DFT results

| Compound | Space group | System | Functional | Remark | Result | expt. |
|---|---|---|---|---|---|---|
| Ge2MgSe2Te | Immm | - | r²SCAN | - | density 5.356 g/cm³; mean distance to the nearest neighbour 2.836 Å; lattice constant a 4.066 Å; lattice constant b 5.713 Å; lattice constant c 12.15 Å; mean distance from the Ge site to its 6 nearest neighbours 2.883 Å | - |
| PdNbTi2 | Fm-3m | - | HSE | - | density of states within about 0.2 eV of the Fermi level 0.895 states/eV per atom; mean Fermi velocity 3.305 10⁵ m/s; shear modulus (Hill average) 54.43 GPa; Young's modulus (Hill average) 146.8 GPa; elastic constant C11 287.3 GPa; elastic constant C12 97.92 GPa | - |
| Mg4PtCu | I422 | - | HSE | doubtful | density of states within about 0.2 eV of the Fermi level 0.383 states/eV per atom | - |
| Ga4InAgTe3SSe4 | Cm | - | r²SCAN | - | volume 28 Å³ per atom | - |
| Pb2O3 | P2_1/c | - | MACE-MPA-0 (machine-learned potential) | - | formation energy -1.1 eV per atom | formation enthalpy = -491.7 kJ/mol (298 K) |
| Sn2Zr | I4/mcm | - | GGA-PBEsol | without LO-TO splitting | highest zone-center phonon 248 cm⁻¹ | - |
| ZrAgIn2 | P4/mmm | - | LAK | - | density of states within about 0.2 eV of the Fermi level 0.359 states/eV per atom; mean Fermi velocity 6.232 10⁵ m/s | - |
| AgNa2Cl3 | I4/mmm | - | GGA-PBEsol | - | mean electronic relative permittivity 3.415; long-wavelength refractive index (mean over directions) 1.848; birefringence (extraordinary less ordinary index) -0.062 | - |
| Al2Pt2LaSc | P-3m1 | P = 4 GPa | MACE-MPA-0 (machine-learned potential) | - | volume 20 Å³ per atom | - |
| beta-Si3N4 | - | uniaxially strained by +1% along [0001] | r²SCAN | - | volume 10 Å³ per atom | unstrained Si3N4 (P63/m): volume = 10.39 Å³/atom (150 K, diffraction) |
| CdB2ZrS3O3 | P1 | - | SCAN+rVV10 | - | volume 17 Å³ per atom | - |
| CdAg2GeSe3Te | Cm | - | HSE | - | formation energy -0.4 eV per atom | - |
| NaK3ZrSe4 | P-43m | - | WC | - | electron effective mass 0.91 electron masses | - |
| Au2K3CsAs2 | Pm | - | r²SCAN50 | - | theoretical smallest direct gap 3.446 eV | - |
| Cs2MgIBr3 | Immm | - | GGA-PBEsol | - | longitudinal speed of sound in a polycrystal 2.477 km/s; transverse speed of sound in a polycrystal 1.278 km/s; elastic Debye temperature 126.0 K | - |
| wurtzite MgSe | P63mc | -1% biaxial strain in the (0001) plane | PET-MAD-S 1.6 (machine-learned potential) | - | volume 26 Å³ per atom | - |
| Cd2BaO3 | Immm | - | HISS+SOC | - | theoretical band gap 2.3 eV | - |
| BaSr3Ca4Sn4 | Pm | - | GGA-PBEsol | - | transverse speed of sound in a polycrystal 2.198 km/s; elastic Debye temperature 222.9 K | - |
| V2MgO6 | C2/m | P = 16 GPa | r²SCAN | - | density 4.180 g/cm³; mean distance to the nearest neighbour 1.728 Å; shortest distance from V to its first shell of neighbours 1.666 Å; longest distance from V to its first shell of neighbours 2.088 Å; change in volume -24.30 % | - |
| MnSc2O | R3m | - | GGA-PBEsol | - | density of states within about 0.2 eV of the Fermi level 0.669 states/eV per atom; mean Fermi velocity 2.856 10⁵ m/s; spin polarisation near the Fermi level -22.35 %; shear modulus (Hill average) 62.51 GPa; Young's modulus (Hill average) 156.0 GPa; elastic constant C11 197.3 GPa | - |
| AuKCl2 | P6_3/mmc | - | GGA-PBEsol | - | formation energy -1.1 eV per atom | - |
| AlN | - | [0001] axis strained by +2%, remaining dimensions unchanged | DD-r²SCANH | - | theoretical band gap 6.4 eV | unstrained AlN (2H, P63mc): band gap = 6.2 eV (300 K) |
| ScBr2I | P6_3/mmc | constrained to the TlBr2I lattice | DFT-LDA | without LO-TO splitting | highest zone-center phonon 147 cm⁻¹ | - |
| AuNiSb2 | P-3m1 | - | r²SCAN+rVV10 | - | resistivity times mean free path, ρλ (in the basal plane) 10.61 10⁻¹⁶ Ω m²; resistivity times mean free path, ρλ (along c) 15.53 10⁻¹⁶ Ω m² | - |
| AlMn2AgO4 | I-42m | - | HSE | not the ground state | volume 13 Å³ per atom | - |
| TiZrN2 | P4/mmm | - | r²SCAN | - | resistivity times mean free path, ρλ (in the basal plane) 6.533 10⁻¹⁶ Ω m²; resistivity times mean free path, ρλ (along c) 6.274 10⁻¹⁶ Ω m²; energy relative to the P-6m2 structure -64.70 meV/atom | - |
| HgK4Sb2 | R-3m | - | PET-OMAD-S+D3(BJ) (machine-learned potential) | - | lowest optical phonon at the zone centre (negative if imaginary) 27.46 cm⁻¹; mean lattice thermal conductivity at 300 K 0.716 W/(m K); lattice thermal conductivity across the c axis at 300 K 0.710 W/(m K); lattice thermal conductivity along the c axis at 300 K 0.727 W/(m K); mean lattice thermal conductivity at 300 K with a single isotope of each element 0.716 W/(m K) | - |
| AgBC4P4 | P-43m | - | r²SCAN | - | formation energy 1.0 eV per atom | - |
| NbAlSr2O6 | Fm-3m | [111] axis strained by +4.5%, remaining dimensions unchanged | r²SCAN | - | theoretical smallest direct gap 3.297 eV | - |
| Sn2ZrS2Se4 | C2/m | P = 2 GPa | r²SCAN+D3(BJ) | - | theoretical smallest direct gap 0.806 eV | - |
| In3Ru | P4_2/mnm | - | PET-MAD-S 1.6 (machine-learned potential) | without LO-TO splitting | highest zone-center phonon 242 cm⁻¹ | - |
| ZnCdRb2F6 | Fm-3m | - | GAM | - | formation energy -2.6 eV per atom | - |